First-principles data

| Compound | Space group | Case | expt. | Method | Remark | Result |
|---|---|---|---|---|---|---|
| PdGaF6 | P-1 | neutral missing fluorine atom (site 3 of 3), 32-atom supercell | - | r2SCAN | - | DOS near EF (about ±0.4 eV) 0.333 states/eV per atom |
| YNiGe2 | Cmcm | (001) surface plane, 6.2 Å thick | - | PBEsol | - | γ_surf 1.29 J m⁻² |
| HfSn2S3Se3 | - | sheet | - | HSE06 | doubtful | CBM depth below vacuum 5.26 eV |
| Rb2LiAs | Cmcm | - | - | rMS-RPBEl | - | electron effective mass 0.21 m0 |
| Nb2W2CN3 | P3m1 | - | - | r2SCAN | - | DOS near EF (about ±0.4 eV) 0.258 states/eV per atom |
| Bi4Si3O12 | I-43d | substitutional cobalt on the silicon site, 1 in every 6 substituted | undoped Bi4Si3O12 (I-43d): optical gap 4.35 eV (single crystal, transmission cut-off wavelength) | GAM | - | calculated largest eigenvalue gap in the neighborhood of the Fermi level 1.977 eV; calculated HOMO-LUMO gap 0.903 eV |
| double perovskite Ba2NiOsO6 | - | substitutional yttrium on the barium site, 1 in every 8 substituted | - | vdW-DF-cx | - | DOS near EF (about ±0.4 eV) 0.523 states/eV per atom; spin polarization near EF 26.11 %; total spin moment per cell 15.62 μ_B; maximum spin magnetic moment on a single atom 1.568 μ_B |
| HfFe6Zn6 | C2/m | neutral missing zinc atom (site 3 of 3), 26-atom supercell | - | PBEsol+DMFT | - | maximum PM-phase persistent d-shell moment 1.794 μ_B; maximum instantaneous local moment of a d shell 2.318 μ_B |
| Cu2MoTe4 | I-4 | neutral missing copper atom, 35 atoms per supercell, pure elements as reference | - | r2SCAN+rVV10 | doubtful | energy of formation 1.01 eV |
| MgZn6Ga2 | Immm | (010) surface plane, 11.1 Å thick | - | r2SCAN | - | DOS near EF (about ±0.2 eV) 0.315 states/eV per atom |
| AgInTe2 | I-42d | substitutional phosphorus on the tellurium site, 1 in every 16 substituted | - | PBEsol | - | energy of substitution 0.87 eV |
| HfZrCS | P-3m1 | substitutional selenium on the sulfur site, 1 in every 8 substituted | - | r2SCAN | - | energy of substitution 0.83 eV |